Computed values

Ca3HgF8 (Pm-3m) | DFT-LDA | longitudinal wave speed cL in a polycrystal: 5.586 km/s | isotropic aggregate VS: 2.797 km/s | elastic Debye temperature θD: 397.8 K
BaPdZn2Al (Imm2), external pressure of 2 GPa | r²SCAN (remark: without LO-TO splitting) | top zone-centre optical mode: 283 cm^-1
Ag8CuNi (Cmmm), biaxial ε∥ = -1.5%, (001) plane | HSE | cell volume per atom: 16.2 Å3/atom
CoTe5 (P2/m), external pressure of 3 GPa | HISS | lowest ω_opt(Γ) (< 0 if imaginary): -66.50 cm^-1
SrAg5 (F-43m) | GGA-PBEsol | formation enthalpy: -0.14 eV/atom
CoNi8 (I4/mmm) | r²SCAN+rVV10 | cell volume per atom: 10.4 Å3/atom
ordered In0.2Al0.8N (R-3m), biaxial ε∥ = -1.6%, (0001) plane | HSE | computed band gap Eg: 4.29 eV; vs experiment: In0.2Al0.8N (alloy, P63mc): band gap = 4.44 eV (film, in the basal plane, 300 K, spectroscopic ellipsometry)
Zr2Ag2AlGa (P-6m2) | r²SCAN | density of electronic states g(E) within roughly 0.4 eV on either side of the Fermi level: 0.583 states/eV per atom | maximum zone-centre vibrational frequency of the computational cell: 318.1 cm^-1
Hf2Ir (I4/mmm) | r²SCAN | density of electronic states g(E) within roughly 0.2 eV on either side of the Fermi level: 0.549 states/eV per atom | mean magnitude of the group velocity on the Fermi surface: 4.370 10⁵ m/s | isotropically averaged Drude plasma energy: 4.098 eV | intraband plasma frequency ωp (E ∥ ab): 3.867 eV | intraband plasma frequency ωp (E ∥ c): 4.524 eV | directionally averaged resistivity–mean free path product: 14.98 10⁻¹⁶ Ω m²
β-Al2TiO5 (Cmcm), -2% uniaxial strain along [001] | r²SCAN | lowest ω_opt(Γ) (< 0 if imaginary): 181.1 cm^-1 | average electronic part of the relative permittivity: 3.848 | zero-frequency electronic refractive index (directional average): 1.962; vs experiment: unstrained Al2TiO5 (Cmcm): refractive index = 2.025 (at 589 nm, least principal value)
FeMn3B2 (Fmm2), biaxial ε∥ = -1%, (001) plane | GGA-PBEsol | cell volume per atom: 8.4 Å3/atom
Sr5Mg (P4/mmm) | r²SCAN (remark: doubtful: two programs disagree under PBEsol) | intraband plasma frequency ωp (E ∥ c): 2.814 eV | c-axis resistivity scaling figure of merit (ρ0λ): 19.75 10⁻¹⁶ Ω m²
Mg2CdZnO4 (I-42m) | PBEsol+D3(BJ)+U | hole effective mass (harmonic mean over directions): 0.718 m_e
SrBi2O4 (C2/m), under uniaxial strain of +2% in the [001] direction | HSE06+D3(BJ) | computed smallest direct gap: 3.838 eV | strain energy: 0.664 meV atom⁻¹ | uniaxial normal stress (compression negative): 0.576 GPa
Fr2AgGaF6 (Fm-3m), biaxial ε∥ = -1.5%, (111) plane | GGA-PBEsol | strain energy: 1.716 meV atom⁻¹ | mean in-plane stress σ∥ (positive = tensile): -1.071 GPa
KPbIrH6 (F-43m) | SevenNet-0 (machine-learned potential) | lowest ω_opt(Γ) (< 0 if imaginary): 25.37 cm^-1
BAl3Sb4 (R3m), at 0.5 GPa | r²SCAN | lowest ω_opt(Γ) (< 0 if imaginary): 43.84 cm^-1
Ta2NbVS8 (Pmm2) | HISS | maximum local spin moment: 1.701 μ_B
HfTa2W3C6 (P4/mmm) | r²SCAN+D3(BJ)-ATM | computed band gap Eg: 0.00 eV
PbSn5Se6 (C2/m) | r²SCAN+rVV10 | computed band gap Eg: 0.00 eV
KScO2 (P6_3/mmc) | r²SCAN | computed smallest direct gap: 4.793 eV
Mg3ZnS2Te2 (R3m) | HSE | formation enthalpy: -1.14 eV/atom
Hf3RuCd2 (P4/mmm) | GGA-PBEsol | cell volume per atom: 19.2 Å3/atom
Zn6TiO8 (Fm-3m) | DFT-LDA | computed band gap Eg: 1.44 eV